Computed values

With MACE-MPA-0 (machine-learned potential), we obtain for Sc3C2Ge (space group P63/mmc, #194) (-0.75% equibiaxial strain in (11-20)) a strain energy Es of 1.228 meV atom⁻¹ and a mean in-plane stress (negative in compression) of -1.722 GPa. With GGA-PBEsol, we obtain for Pb3SnS4 (space group Pmn21, #31) a mean atomic volume of 25.3 Å^3/atom. With LDA, we obtain for ScGaAl2O6 (space group P-3m1, #164) a theoretical Eg (direct) of 3.554 eV. With vdW-DF-cx, we obtain for SrPtIn (space group Pnma, #62) a ΔHf of -0.80 eV atom⁻¹. With r²SCAN, we obtain for CrRh2Pb (space group I4/mmm, #139) (+1% equibiaxial strain in (001)) a magnetic moment of 0.00 Bohr magnetons per atom. Calculations on Ba3ZrTi2O9 (space group Pmm2, #25) (+3% (010) biaxial strain, out-of-plane dimension fixed) with r²SCAN yield a strain energy Es of 21.15 meV atom⁻¹ and a mean in-plane stress (negative in compression) of 8.011 GPa. With r²SCAN, we obtain for Ni2Sn3 (space group P-3m1, #164) (using the Ni2In3 cell parameters) a mean nearest-neighbour distance of 2.620 Å and a Sn-site bond distance averaged over the first neighbor shell of 2.848 Å. With PET-MAD-S 1.6 (machine-learned potential), we obtain for Nb4Pt2In5 (space group P2/m) (remark: without LO-TO splitting) a top zone-centre optical mode of 218 cm^-1. Calculations on O (space group P41212, #92) with rVV10 (remark: doubtful) yield a mean nearest-neighbour distance of 1.228 Å and a lattice constant a of 3.963 Å. Calculations on RuCrSb2 (space group Pmc21, #26) with SevenNet-0 (machine-learned potential) yield a compression modulus of 83 GPa. With DD-r2SCANH, we obtain for RbYIn2Br6 (space group R3, #146) (using the RbYIn2Cl6 cell parameters) a theoretical bandgap of 4.43 eV. With GGA-PBEsol, we obtain for Fe4PtNi (space group P6/mmm, #191) (-2% equibiaxial strain in (0001)) an out-of-plane strain ε⊥ for the (0001) orientation of 0.891 %. Calculations on AgHgInTe3 (space group Cm) (Cm order with 57% unlike pairs) with r²SCAN yield a density of 6.426 g/cm^3, a mean nearest-neighbour distance of 2.772 Å, a lattice constant a of 7.987 Å, a lattice parameter b of 13.83 Å, a cell length c of 8.007 Å and a conventional unit cell angle β of 109.6 deg. With TM, we obtain for TiFe4Ir (space group F-43m, #216) (parallel spins) a DOS within ~0.2 eV of EF of 1.077 states/eV per atom, a spin polarization near the Fermi level of -32.86 % and a highest spin magnetic moment among all atomic sites of 1.935 Bohr magnetons. Calculations on CaSiF6 (space group R-3) with LDA (remark: doubtful) yield a hole effective mass (harmonic mean over directions) of 9.033 m0. Calculations on D022 TaPd3 with RPA@r2SCAN yield a ΔHf of -0.52 eV atom⁻¹. In the lab, TaPd3 (I4/mmm) shows a formation enthalpy of -144.4 kJ/mol (direct synthesis calorimetry at 1473 K). Calculations on Pt2Co7Ni (space group P3m1, #156) (20 GPa) with r2SCAN-L yield a magnetic moment of 1.29 Bohr magnetons per atom. With r2SCAN+rVV10, we obtain for Ag8Ni (space group I4/mmm, #139) (-1.5% equibiaxial strain in (001)) a mean atomic volume of 16.1 Å^3/atom. With PET-OMAD-S (machine-learned potential), we obtain for Ag12In3Sn (space group Im-3m, #229) a mean atomic volume of 17.9 Å^3/atom. Calculations on CaPdCuGa2 (space group I-4m2, #119) with PET-OMAD-S (machine-learned potential) yield a mean atomic volume of 17.9 Å^3/atom. Calculations on TaRhCoHg (space group I-4m2) with GGA-PBEsol yield a mean atomic volume of 14.8 Å^3/atom. With LC-ωPBE, we obtain for CaTiCl6 (space group R-3, #148) a theoretical bandgap of 8.55 eV. With HSEsol, we obtain for MoNi3 (space group Pmmn, #59) (+1.6% equibiaxial strain in (001)) a mean atomic volume of 11.3 Å^3/atom. Experiment gives unstrained MoNi3 (Pmmn) a volume of 11.90 Å³/atom (diffraction). Calculations on HfSTe (space group R-3m) (at 2 GPa) with r2SCAN+rVV10 yield a relative change in volume ΔV/V0 of -5.506 %. With vdW-DF-cx, we obtain for CoPt3 (space group Pm-3m, #221) (+2% (110) biaxial strain, out-of-plane dimension fixed) a magnetic moment of 0.71 Bohr magnetons per atom. Measurements on unstrained Co0.25Pt0.75 (Pm-3m) find a saturation moment per atom of 0.61 μB. With r²SCAN, we obtain for Ge4Si7C (space group P3m1) (+1.5% biaxial strain in the (0001) plane) a lattice constant a of 3.847 Å, a cell length c of 18.55 Å, a density of 3.487 g/cm^3, a mean nearest-neighbour distance of 2.296 Å, a shortest C–neighbor distance in the first coordination shell of 2.014 Å and a longest C bond length in the first coordination shell of 2.287 Å. Calculations on TaMo2Te6 (space group C2/m) with r2SCAN+rVV10 yield a DOS within ~0.2 eV of EF of 0.302 states/eV per atom. Calculations on Zr2WC2 (space group P4/mbm, #127) with HSE yield a mean atomic volume of 12.8 Å^3/atom. Calculations on LaReIn5 (space group P4/mmm) with TM yield a DOS within ~0.2 eV of EF of 0.515 states/eV per atom. With GGA-PBEsol, we obtain for AgScTe2 (space group I-42d, #122) an elastic stiffness coefficient c33 of 52.20 GPa, an elastic stiffness coefficient c44 of 6.11 GPa, an isotropic Poisson ratio (VRH) of 0.443, a polycrystalline longitudinal sound velocity of 3.179 km s⁻¹, a transverse acoustic velocity vT in polycrystalline form of 1.018 km s⁻¹ and a Debye temperature derived from elastic moduli of 107.9 K. Calculations on CuGe (space group P213) with PET-OMat-S (machine-learned potential) yield a mean atomic volume of 15.2 Å^3/atom. Calculations on C10Br8N2 (space group P21/c) (at 2 GPa) with rVV10 yield a me* of 1.58 m0.